First-principles data

- ordered PdTeSe₀.₅S₀.₅ (P3m1, trigonal), atomically thin sheet, 1 layer thick: HSE06+D3(BJ) calculated bandgap 0.00 eV
- CuMoTi₂ (Fm3̄m, cubic), (110) face, 4.3 Å thick film: HSE06 calculated bandgap 0.00 eV
- CrGe (chromium monogermanide) (P6/mmm, hexagonal), (101̄0) face, 14.3 Å thick film: HSE06 calculated bandgap 0.00 eV
- K₅H₄F (Immm, orthorhombic), (100) face, 5.9 Å thick film: HSE06 calculated bandgap 3.37 eV
- ReB2-type ruthenium diboride (P6₃/mmc, hexagonal), (101̄0) face, 7.5 Å thick film: PBEsol+DMFT calculated bandgap 0.00 eV [experiment: bulk RuB2 (Pmmn): band gap = 0 eV (a metal, no gap)]
- PtY₅S₄ (I4/mmm, tetragonal), (100) face, 7.8 Å thick film: HSE06 calculated bandgap 0.00 eV
- Ni₆GeTe₂ (I4mm, tetragonal), (100) face, 3.7 Å thick film: HSEsol calculated bandgap 0.00 eV
- K5CuSb2 (R-3m): HSE06 calculated bandgap 1.52 eV